Calculated properties

| Compound | Symmetry | System | Functional | Remark | Result | experiment |
|---|---|---|---|---|---|---|
| LuSiO | R-3m, No. 166 | - | HSE06 | doubtful | conduction-band effective mass 0.27 m₀ | - |
| Ga6IrTeSe | P-6, No. 174 | - | MACE-MPA-0 (machine-learned potential) | - | V/N 20.1 A^3/atom | - |
| Au2GaSn2 | Cmc21 | - | LDA | - | density of states within about 0.2 eV of the Fermi energy 0.259 states/eV per atom | - |
| Ta8Ni3Pt | I4122, No. 98 | - | PET-OMat-S (machine-learned potential) | - | V/N 16.2 A^3/atom | - |
| Mg2Hg3S4Se | I-4m2, No. 119 | - | AM05 | - | E_f -0.67 eV/atom | - |
| Hf2Ti2S5Se3 | Pm | - | TM | doubtful: it includes the strain energy of another functional's geometry | E_f -1.43 eV/atom | - |
| In | I4/mmm | - | M06-SX | - | density of states within about 0.2 eV of the Fermi energy 0.365 states/eV per atom; avg. Fermi velocity vF 18.57 10⁵ m/s | - |
| PtCu2Al | P4/mmm, No. 123 | - | EAM (force field) | doubtful: it relaxed to a cell whose proportions differ from the given one's by over 8% | VRH shear modulus G 36.23 GPa; polycrystalline Young's modulus (Hill) 99.21 GPa; C11 161.8 GPa; C12 105.8 GPa; C13 117.2 GPa; C33 135.9 GPa | - |
| Mn2Ni2Au | P4/mbm | on the lattice of Ti2Ni2Au | HSE06 | - | computed band gap 0.00 eV | - |
| Sr5Bi2OSe | P4/mmm, No. 123 | - | r2SCAN | - | average nearest-neighbor distance ⟨dNN⟩ 2.968 Å; lattice parameter a 4.937 Å; c-axis lattice parameter 11.91 Å; avg. 1NN shell distance (Sr site) 3.049 Å | - |
| W2TiSiC4 | P3m1, No. 156 | - | PBEsol | - | K0 219 GPa | - |
| C12H9NOS2 | P21/c, No. 14 | at 1 GPa | HSE06+D3(BJ) | - | V/N 10.0 A^3/atom | C12H9NOS2 (P21/c) at ambient pressure: volume = 11.04 Å³/atom (100 K, diffraction) |
| Fe2Pd3Ni3 | Pm, No. 6 | -0.75% biaxial strain in the (001) plane | LAK | - | magnetic moment per atom 1.16 μB per atom | - |
| A15 Nb3Si | Pm-3n, No. 223 | -1.5% biaxial strain in the (001) plane | OFR2 | - | density of states within about 0.2 eV of the Fermi energy 1.207 states/eV per atom; average of the two in-plane principal stresses (tension taken as positive) -5.435 GPa | - |
| Li2GeTe3 | Imm2, No. 44 | - | PET-OMAD-S+D3(BJ) (machine-learned potential) | - | E_f -0.42 eV/atom | - |
| CrB | Cmcm | +4.5% shear strain between [001] and [010] | r2SCAN | - | computed band gap 0.00 eV | unstrained CrB (orthorhombic, Bf type, Cmcm): band gap = 0 eV (metallic, no gap) |
| PrAgAl3 | I4mm | - | HSEsol | - | computed band gap 0.00 eV | - |
| Sb3Ga4P6As | R3m, No. 160 | - | r2SCAN+D4 | - | density of states within about 0.4 eV of the Fermi energy 0.300 states/eV per atom | - |
| cubic perovskite TlMnF3 | - | +2% uniaxial strain along [001], other dimensions held | B3PW91 | - | highest spin moment of any atom 4.609 Bohr magnetons | unstrained TlMnF3 (cubic perovskite, Pm-3m): ordered moment = 4.9 μB (for Mn, 4.2 K, neutron diffraction) |
| C6H7N3OS | P21/c | - | rVV10 | - | V/N 10.3 A^3/atom | volume = 9.96 Å³/atom (294 K, diffraction) |
| TaNi2Al2Ge | I4/mmm, No. 139 | - | HSE06 | - | E_f -0.47 eV/atom | - |
| Ti3Co2PdSi3 | Amm2 | - | MACE-MPA-0 (machine-learned potential) | - | V/N 13.6 A^3/atom | - |
| HfCrN | P4/nmm, No. 129 | +2% uniaxial strain along [001], other dimensions held | rMS-RPBEl | - | density of states within about 0.2 eV of the Fermi energy 0.480 states/eV per atom; energy relative to the unstrained structure 5.092 meV/atom; tension-positive uniaxial stress 7.416 GPa | - |
| 8H-SiC | - | -2.4% biaxial strain in the (11-20) plane | GFN1-xTB (tight binding) | - | V/N 10.9 A^3/atom | unstrained SiC (8-layer polytype, P63mc): volume = 10.34 Å³/atom (diffraction) |
| Fe5CoRh2 | I4/mmm, No. 139 | -2.25% biaxial strain in the (001) plane | PBEsol | - | V/N 11.9 A^3/atom | - |
| Hg4CdSe4Te | Imm2, No. 44 | on the lattice of Hg4ZnSe4Te | LDA | - | computed band gap 0.00 eV | - |
| Ag4In4Se5S3 | P1 | +1% biaxial strain in the (001) plane | HSE06 | - | V/N 27.2 A^3/atom | - |
| gahnite (ZnAl2O4) | - | +4.5% shear strain between [001] and [110] | MGGAC | - | conduction-band effective mass 0.38 m₀ | - |
| RbCrSe2O8 | P-3, No. 147 | spins parallel | r2SCAN | - | magnetic moment per atom 0.25 μB per atom | - |
| SbCuTe2 | P21/m, No. 11 | - | PET-OMat-S (machine-learned potential) | - | E_f -0.07 eV/atom | - |
| Sc2ZrPd | P4/mmm | +0.5% biaxial strain in the (001) plane | LAK | - | avg. Fermi velocity vF 3.092 10⁵ m/s | - |
| Sc2Rh4PbAl | P4/mmm, No. 123 | - | PBEsol | - | V/N 15.7 A^3/atom | - |